Simulation summary

InGa3N3Sb (P3m1); hybrid DFT (HSE06); calculated bandgap energy 0.0 eV
copper iron sulfide (I-4), +4.5% [001] uniaxial strain; PBEsol+DMFT; calculated bandgap energy 0.0 eV [experiment: unstrained CuFeS2 (chalcopyrite, I-42d): band gap = 0.53 eV]
rhombohedral S (R-3), +0.75% biaxial strain in the (0001) plane; DFT (r2SCAN); calculated bandgap energy 2.5 eV [experiment: unstrained S (Fddd): band gap = 2.65 eV (direct)]
Fe-Mn-Pt-Ni compound Fe8Mn3Pt2Ni3 (Amm2); DFT-PBEsol (remark: doubtful); calculated bandgap energy 0.0 eV
Ta-Mo compound Ta7Mo (R-3m); hybrid DFT (HSE06); calculated bandgap energy 0.0 eV
WO3 (Pm-3m), +4.5% shear strain between [110] and [001]; r2SCAN0; calculated bandgap energy 2.6 eV [experiment: unstrained WO3 (phase not stated): band gap = 2.8 eV (orthorhombic)]
TiCuSiP (P4/nmm), on the lattice of ZrCuSiP; DFT-PBEsol; calculated bandgap energy 0.0 eV
In5PAs4 (R-3m); DFT-PBEsol; calculated bandgap energy 0.0 eV
TaSn3S8 (tantalum tin sulfide) (P-3m1), (0001) in-plane biaxial strain of -1%; HSE06+D3(BJ); calculated bandgap energy 0.0 eV
Ag2Ga2STe3 (P1); DFT-PBEsol; calculated bandgap energy 0.4 eV
Hg5ZnSe5Te (P3); ωB97X; calculated bandgap energy 4.1 eV
Pb-Bi compound Pb7Bi2 (P-31m), (0001) in-plane biaxial strain of -2.4%; r2SCAN+SOC; calculated bandgap energy 0.0 eV
Cu4Hg2SiGeS4Se4 (P1), 2 GPa; OFR2; calculated bandgap energy 0.1 eV
sodium yttrium oxide (I4_1/amd); PBEsol+SOC; calculated bandgap energy 4.3 eV
MnCrP2 (P63/mmc), on the lattice of MnWP2; AM05; calculated bandgap energy 0.0 eV
PbH2S2 (P-3m1); vdW-DF; calculated bandgap energy 1.4 eV
CrZr2NbN4 (chromium zirconium niobium nitride) (I-4m2), spin-restricted; DFT-PBEsol; calculated bandgap energy 0.0 eV
beta-oxygen; HSE06+D3(BJ); calculated bandgap energy 4.7 eV
ScNbO4 (Cmmm), +0.8% uniaxial strain along [100]; DSH; calculated bandgap energy 4.3 eV [experiment: unstrained ScNbO4 (monoclinic wolframite-type, P2/c): band gap = 4.8 eV (powder, UV-vis diffuse reflectance)]
hexagonal close-packed krypton; LDA (VWN); calculated bandgap energy 6.8 eV [experiment: Kr (solid, Fm-3m): band gap = 11.62 eV (4.2 K, exciton absorption series limit)]
Hf4AuGeC2 (P-6m2), (0001) in-plane biaxial strain of -1.5%; DFT-PBEsol; calculated bandgap energy 0.0 eV
Fe2S3 (P21/m); DFT-PBEsol; calculated bandgap energy 0.0 eV
CsRbLa2O4 (P-6m2); hybrid DFT (HSE06); calculated bandgap energy 4.5 eV
YSO (P1), Cm-ordered, unlike-pair fraction 64%; hybrid DFT (HSE06); calculated bandgap energy 3.5 eV